Calculated properties

YNbO4 (space group P2/c), (001) surface, 8.0 Å film; PBE; conduction band minimum below the vacuum level 3.61 eV
theta-Al$_2$O$_3$ (space group C2/m), (100) facet, 5.8 Å film; r2SCAN; conduction band minimum below the vacuum level 2.13 eV [measured: Al2O3 (amorphous): electron affinity = 3 eV]
KAgTe (space group P4/nmm), (100) surface, 14.2 Å film; PBE; conduction band minimum below the vacuum level 2.62 eV
ordered Mg$_{0.5}$Zn$_{0.5}$Se, (11$\bar{2}$0)-cut slab, about 8 Å thick ({110} on the underlying cubic axes); HSE06; conduction band minimum below the vacuum level 3.29 eV
ScAlN2 (space group R3m), (11-20) surface, 9.8 Å film; BLYP; conduction band minimum below the vacuum level 2.06 eV
trigonal ordered Cd$_{0.5}$Zn$_{0.5}$Te (space group P3m1), (11$\bar{2}$0) facet, 8.8 Å film; PBEsol; conduction band minimum below the vacuum level 3.57 eV
monoclinic ordered MoS$_{1.5}$Se$_{0.5}$ (space group P2$_1$/m), nanosheet, 2 layers; rev-vdW-DF2; conduction band minimum below the vacuum level 4.16 eV
rhombohedral GaP (space group R$\bar{3}$m), (0001) facet, 6.4 Å film; HSE06@PBE; conduction band minimum below the vacuum level 2.81 eV [measured: GaP (F-43m): electron affinity = 3.75 eV]
CaSb2 (space group Cmcm), (100) surface, 4.6 Å film; PBE; conduction band minimum below the vacuum level 3.82 eV
rhombohedral ordered CdS$_{0.6}$Se$_{0.4}$ (space group R3m), (11$\bar{2}$0) facet, 6.4 Å film; PBE; conduction band minimum below the vacuum level 4.18 eV
rhombohedral In$_2$GaAl$_2$As$_5$ (space group R3m), (11$\bar{2}$0) facet, 8.3 Å film; PBEsol; conduction band minimum below the vacuum level 4.09 eV
ferroelectric orthorhombic ZrO$_2$, (100) facet, 5.3 Å film; PBE0@PBE; conduction band minimum below the vacuum level 2.54 eV [measured: ZrO2 (phase not stated): electron affinity = 2.5 eV]
thortveitite-type Cd$_2$V$_2$O$_7$, (110) facet, 5.5 Å film; PBE; conduction band minimum below the vacuum level 4.70 eV
MgO, (110) facet, 16.4 Å film; r2SCAN; conduction band minimum below the vacuum level 2.08 eV [measured: MgO (Fm-3m): electron affinity = 1 eV]
AlBN$_2$, nanosheet; rSCAN; conduction band minimum below the vacuum level 1.73 eV
γ-InSe (space group R3m), nanosheet, 3 layers; HSE06; conduction band minimum below the vacuum level 4.39 eV [measured: InSe (layered, R3m): electron affinity = 4.45 eV (few layers)]